Computed values

Ag2 Ti1 in P6/mmm, no. 191 by r2SCAN+D4 → mean atomic volume 16.8 Å3/atom
Fe2 Th1 in P6₃/mmc, no. 194 by r2SCAN → mean atomic volume 17.7 Å3/atom; vs experiment: Fe2 Th1 (I4/mmm): volume = 26.69 Å³/atom (diffraction)
WSbO5 in P-1 by r2SCAN+rVV10 → mean atomic volume 12.4 Å3/atom
Ge3 Nb2 Zr3 in P4bm, no. 100 by r2SCAN → mean atomic volume 18.6 Å3/atom
Zn4SiN4 in Pbca by r2SCAN → mean atomic volume 11.5 Å3/atom
Cu1 Sn1 V2 in C2/m, no. 12 by r2SCAN → mean atomic volume 15.3 Å3/atom
O5 Sn3 in P2₁/c, no. 14 by r2SCAN+rVV10 → mean atomic volume 13.6 Å3/atom
Fe3 Li5 O8 in C222, no. 21 by r2SCAN+U → mean atomic volume 8.6 Å3/atom
Co15 Ni2 Pd1 in P-62m, no. 189 by r2SCAN → mean atomic volume 10.9 Å3/atom
Au1 Ga1 Te2 in I-42m, no. 121 by r2SCANh → mean atomic volume 32.4 Å3/atom
Fr2Nd2MgCdPo6 in Amm2 by r2SCANh → mean atomic volume 43.0 Å3/atom
Bi1 F1 Ni1 O2 in Cm, no. 8 by r2SCAN+rVV10 → mean atomic volume 12.7 Å3/atom
MnNb3Se8 in R3m by r2SCAN+rVV10 → mean atomic volume 21.8 Å3/atom
Ti2SnO5 in C2/m by r2SCAN+rVV10 → mean atomic volume 13.1 Å3/atom
Os1 Sc1 Te4 Tm4 in Cm, no. 8 by r2SCAN+rVV10 → mean atomic volume 27.4 Å3/atom
Co2 Se5 Y2 in P-1, no. 2 by r2SCAN+rVV10 → mean atomic volume 24.5 Å3/atom
Ge5 Si1 Sn1 in Cc, no. 9 by r2SCAN → mean atomic volume 23.9 Å3/atom
Ni1 Te2 V1 in Pmna, no. 53 by LDA → mean atomic volume 20.0 Å3/atom
Al1 N3 O9 in P-3c1, no. 165 by r2SCAN → mean atomic volume 14.0 Å3/atom
Mn4CoIr in P4/mmm by r2SCAN → mean atomic volume 13.3 Å3/atom
Mg1 Sb2 Te4 in P-3m1, no. 164 by r2SCAN+rVV10 → mean atomic volume 34.4 Å3/atom
Ga3 Te2 in P-3m1, no. 164 by r2SCAN+rVV10 → mean atomic volume 28.3 Å3/atom
O12 Tc3 W1 in Im-3m, no. 229 by r2SCAN → mean atomic volume 13.2 Å3/atom
O4 Ti1 V2 in Fd-3m, no. 227 by r2SCAN → mean atomic volume 10.8 Å3/atom